| Compound | Space group | System | Functional | Remark | Result | measured |
|---|---|---|---|---|---|---|
| tetragonal Ti₂NiCu | P4/mmm | - | PET-OMat-S (machine-learned potential) | - | cell volume per atom 14.0 Å³/atom | - |
| orthorhombic Ga₂InP₂As | Imm2 | - | GGA-PBEsol | - | unit-cell edge length a 3.978 Å; lattice parameter b 12.01 Å; unit-cell edge length c 5.664 Å; density 4.801 g/cc; ⟨dNN⟩ 2.403 Å; smallest first-neighbour distance of indium 2.545 Å | - |
| cubic Co₃CdN | Pm-3m | - | GGA-PBEsol | - | formation energy -0.04 eV per atom | - |
| ZrTi7N4 | Amm2 | -3% uniaxial strain along [001] | GFN1-xTB (tight binding) | - | cell volume per atom 12.3 Å³/atom | - |
| ZrSi2O6 | C222 | - | GGA-PBEsol | - | calculated minimum direct band gap 5.229 eV | - |
| tetragonal GeSc₂Te₄ | I-4m2 | - | MACE-MPA-0 (machine-learned potential) | - | lowest optical phonon frequency at Γ (imaginary shown as negative) -42.94 cm⁻¹ | - |
| tetragonal CoPt₂Si₆ | I4/mmm | - | revPBE | - | cell volume per atom 15.3 Å³/atom | - |
| Ge2SSe3 | C2 | +0.8% uniaxial strain along [001] | r²SCAN | without LO-TO splitting | maximum zone-center phonon frequency (no LO-TO splitting) 364 cm⁻¹ | - |
| orthorhombic Mg₃SeTe₂ | Imm2 | (010) biaxial strain, ε = +1.5% | GGA-PBEsol | - | total energy per atom referenced to zero strain 2.634 meV/atom; average in-plane stress (tensile positive) 0.935 GPa | - |
| Zr2TiC | P63/mmc | -0.8% biaxial strain in the (0001) plane | DFT-LDA | - | density of states within about 0.2 eV of the Fermi energy 0.634 states/eV per atom | - |
| NaSbSeTe | P3m1 | - | AM05 | - | cell volume per atom 35.7 Å³/atom | - |
| tetragonal AuIn | P4/mmm | - | PBE+D3 | - | cell volume per atom 20.8 Å³/atom | - |
| orthorhombic ordered Ba₀.₅Sr₀.₅Hf₀.₅Ti₀.₅O₃ | Pmmm | uniaxial [001] strain of +0.75% | GGA-PBE | - | effective mass of electrons 0.68 m₀ | - |
| monoclinic ScBN₂ | Cm | - | GGA-PBE | doubtful | hole effective mass mh* harmonically averaged over directions 0.841 m₀ | - |
| hexagonal AgInPCl | P-6m2 | 6 GPa | SCAN | - | density of states within about 0.2 eV of the Fermi energy 0.410 states/eV per atom; Fermi-surface average of vF 5.924 10⁵ m/s | - |
| rhombohedral CdIn₂GeO₆ | R3 | - | SevenNet-l3i5 (machine-learned potential) | - | shear modulus (VRH average) 52.07 GPa; E_VRH 139.6 GPa; elastic stiffness c11 254.5 GPa; elastic stiffness c12 139.4 GPa; elastic stiffness c13 89.36 GPa; elastic stiffness c33 195.6 GPa | - |
| α-cesium antimony chloride | P321 | 8 GPa | GGA-PBEsol | - | effective mass of electrons 0.36 m₀ | - |
| monoclinic Eu₃Ga₂P₄ | C2/c | - | PBE+U | - | unit-cell edge length a 13.11 Å; lattice parameter b 10.19 Å; unit-cell edge length c 6.637 Å; β (conventional cell) 90.20 degrees | a = 13.024, b = 10.117, c = 6.558 Å (90 K, X-ray diffraction, on the paper's own axes) |
| AgAlSeS | I212121 | -3% biaxial strain in the (001) plane | GGA-PBEsol | - | unit-cell edge length a 5.515 Å; lattice parameter b 5.668 Å; unit-cell edge length c 11.21 Å; density 4.661 g/cc; ⟨dNN⟩ 2.349 Å; smallest first-neighbour distance of aluminum 2.270 Å | - |
| hexagonal SbIn₂Bi₃ | P-6m2 | - | GGA-PBE | doubtful | density of states within about 0.2 eV of the Fermi energy 0.610 states/eV per atom | - |
| tetragonal B₂S₂Te | I4₁md | - | GGA-PBE | - | density 4.151 g/cc; ⟨dNN⟩ 2.008 Å; unit-cell edge length a 6.252 Å; unit-cell edge length c 8.735 Å; ⟨d⟩ from the B site to its 4 NNs 2.040 Å | - |
| monoclinic MnZnCl₂Br₂ | C2/m | - | DFT-LDA | - | maximum local spin moment 4.397 μB | - |
| orthorhombic Te₂MoO₉ | Cmmm | - | GGA-PBEsol | - | calculated minimum direct band gap 1.514 eV | - |
| trigonal WSTe | P-3m1 | (0001) biaxial strain, ε = -0.75% | DFT-LDA | - | total energy per atom referenced to zero strain 1.822 meV/atom; average in-plane stress (tensile positive) -1.814 GPa | - |
| zinc blende ZnS | - | (001)-plane biaxial strain: -3.6%, cell clamped out of plane | GW (G0W0@LDA) | - | calculated minimum direct band gap 3.675 eV | unstrained ZnS (zincblende, F-43m): band gap = 3.8 eV (direct) |
| trigonal GaSbI | P-3m1 | - | DFT-LDA | - | density of states within about 0.2 eV of the Fermi energy 0.402 states/eV per atom | - |
| orthorhombic ordered W₀.₅Mo₀.₅ | Cmme | (010) biaxial strain, ε = +2% | DFT-LDA | - | calculated band gap 0.00 eV | - |
| monoclinic NiAl₅ | C2/m | (001) biaxial strain, ε = +4.5% | r²SCAN | - | unit-cell edge length a 4.915 Å; lattice parameter b 8.665 Å; unit-cell edge length c 4.582 Å; density 3.526 g/cc; ⟨dNN⟩ 2.679 Å; smallest first-neighbour distance of nickel 2.658 Å | - |
| orthorhombic Rb₂Pd₃S₄ | Fddd | - | HSE | - | calculated minimum direct band gap 2.547 eV | - |
| SnSSe | R3m | - | DFT-LDA | - | cell volume per atom 21.6 Å³/atom | - |
| trigonal hafnium ditelluride | P-3m1 | - | PBE+D3(BJ) | - | density 8.408 g/cc; ⟨dNN⟩ 2.870 Å; unit-cell edge length a 3.883 Å; unit-cell edge length c 6.561 Å; ⟨d⟩ from the Te site to its 3 NNs 2.870 Å | a = 3.949, c = 6.651 Å (octahedral coordination) |
| orthorhombic ordered Zr₀.₅Ti₀.₅O₂ | Pmma | (001)-plane biaxial strain: -4.5%, cell clamped out of plane | r²SCAN | - | lowest optical phonon frequency at Γ (imaginary shown as negative) -178.5 cm⁻¹; mean clamped-ion dielectric constant 4.942; static refractive index n(0) averaged over directions 2.223 | Zr0.5Ti0.5O2 (Pbcn): refractive index = 2.2 (film, at 500 nm) |